Computed values

Calculations on Sc5Bi4Se [I4/mmm] with GGA-PBEsol yield a volume of 24.9 Å³ per atom.
With GGA-PBEsol, we obtain for CuAg5Sn2Sb2 [Pm] a volume of 20.1 Å³ per atom.
Calculations on C6CaMg3 [Pm] with Hartree-Fock yield a volume of 14.3 Å³ per atom.
Calculations on FeNb8 [Fmmm] with MEAM (force field) yield a volume of 17.2 Å³ per atom.
Calculations on Ta2PdNiSi4 [Pm] with r²SCAN yield a volume of 14.6 Å³ per atom.
With GGA-PBEsol, we obtain for AuPd2Sn4 [C2/m] a volume of 21.5 Å³ per atom.
Calculations on Cr8Mn3Si5 [Pm-3m] with GGA-PBEsol (remark: doubtful) yield a volume of 11.5 Å³ per atom.
With HSE, we obtain for AlAs2GaIn2P2 [C2] a volume of 24.1 Å³ per atom.
With SevenNet-l3i5+D3(BJ) (machine-learned potential), we obtain for tetragonal double perovskite AgAuCl6Cs2 a volume of 29.5 Å³ per atom. Measurements on it find a volume of 29.98 Å³/atom (diffraction).
With rVV10, we obtain for tantalum(IV) selenide (TaSe2) [Cmce] a volume of 22.9 Å³ per atom. Measurements on TaSe2 (P63/mmc) find a volume of 21.58 Å³/atom (diffraction).
With r²SCAN, we obtain for AlOSr3 [Pm-3m] a volume of 27.6 Å³ per atom.
Calculations on wolframite-type ScNbO4 [P2/c] with r2SCAN+D3(BJ)-ATM yield a volume of 11.6 Å³ per atom.